Computed values

HSE06 predicts that the (001) monoclinic BeP2 surface (P21/c) (thickness t = 3.4 Å) has a calculated band gap of 1.4 eV.
HSEsol gives the (100) orthorhombic CrCoAs2 surface (Pmn21) (thickness t = 3.5 Å) a calculated band gap of 0.0 eV.
HSE06 gives orthorhombic In6P4SbAs (C222) a calculated band gap of 0.8 eV.
HSE06 predicts that the (001) monoclinic Al2MgGeO6 surface (C2/c) (thickness t = 10.0 Å) has a calculated band gap of 4.4 eV.
HSE06 gives the (100) surface of RuSeTe (P21/c) (12.3 Å film) a calculated band gap of 1.5 eV.
SG4 predicts that the (100) tetragonal AlZn2Sc2 surface (P4/mbm) (thickness t = 13.4 Å) has a calculated band gap of 0.0 eV.
PBEsol+U gives Ag2CrO2 (P-3m1) a calculated band gap of 0.0 eV.
WC predicts that the (100) orthorhombic AgW5 surface (Cmmm) (thickness t = 9.1 Å) has a calculated band gap of 0.0 eV.
r²SCAN gives the (100) surface of RhPt2B (Pmmn) (4.2 Å film) a calculated band gap of 0.0 eV.
HSE06 predicts that hexagonal AgBaP (P63/mmc) has a calculated band gap of 0.8 eV.
r²SCAN predicts that tetragonal SnInCu (P4/nmm) has a calculated band gap of 0.0 eV.
LDA predicts that ScHfAg (Pnma) has a calculated band gap of 0.0 eV.
GW (G0W0 from r²SCAN) gives rhombohedral In8SeS7 (R3m) a calculated band gap of 1.8 eV.
HSE06 gives the (110) orthorhombic SiSn surface (Pnnm) (film thickness: 9.8 Å, termination: H) a calculated band gap of 1.6 eV.
HSE06 gives the (100) orthorhombic IrRuLa4 surface (Cmmm) (thickness t = 14.1 Å) a calculated band gap of 0.0 eV.
HSEsol gives the (110) tetragonal AlMnV4 surface (P4/mmm) (thickness t = 8.4 Å) a calculated band gap of 0.0 eV.
GGA-PBEsol predicts that Y3Rh2Sn (P4/mmm) has a calculated band gap of 0.0 eV.
HSE06 gives a (100) thin film of Ni3Fe7 (thickness ≈ 13 Å, indexed as {110} in the underlying cubic cell, Mn substituted for the outermost Fe) a calculated band gap of 0.0 eV.
HSEsol predicts that the (001) surface of Co5Pt2 (C2/m) (11.4 Å film) has a calculated band gap of 0.0 eV.
HSE06+D3(BJ) gives monoclinic W3S4Te2 (Cm) a calculated band gap of 1.3 eV.
HSE12 gives the (010) orthorhombic HgCd4SeTe4 surface (Imm2) (thickness t = 11.4 Å) a calculated band gap of 1.8 eV.
HSE06 predicts that the (110) tetragonal Pd5ZrSc4 surface (P4/mmm) (thickness t = 9.1 Å) has a calculated band gap of 0.0 eV.
TASK predicts that the (10-10) hexagonal AlPt5 surface (P-62m) (thickness t = 16.6 Å) has a calculated band gap of 0.0 eV.
HSE06 predicts that the (10-11) rhombohedral RhNb4 surface (R-3m) (thickness t = 11.4 Å) has a calculated band gap of 0.0 eV.
HISS+SOC gives the (100) monoclinic PbCs2Br4 surface (C2/m) (thickness t = 6.2 Å) a calculated band gap of 3.7 eV.
GGA-PBEsol gives hexagonal Y2CS (P63/mmc) a calculated band gap of 0.0 eV.
r²SCAN predicts that the (010) surface of YC (C2/m) (7.0 Å film) has a calculated band gap of 0.0 eV.
HSE06 predicts that zircon VScO4 has a calculated band gap of 4.2 eV. Experiment gives VScO4 (I41/amd) an optical gap of 3.49 eV (77 K, lowest band of the luminescence excitation spectrum).
r²SCAN+rVV10 gives Ni3Au2In2 (R-3m) a calculated band gap of 0.0 eV.
HSE12s gives the (100) tetragonal Fe2LuSi2 surface (I4/mmm) (thickness t = 7.7 Å) a calculated band gap of 0.0 eV.
HSE06+D3(BJ) gives monoclinic AsSb4P (Cm) a calculated band gap of 0.4 eV.
HISS+SOC gives the (100) triclinic Tl4HgS2 surface (P-1) (thickness t = 11.6 Å) a calculated band gap of 1.7 eV.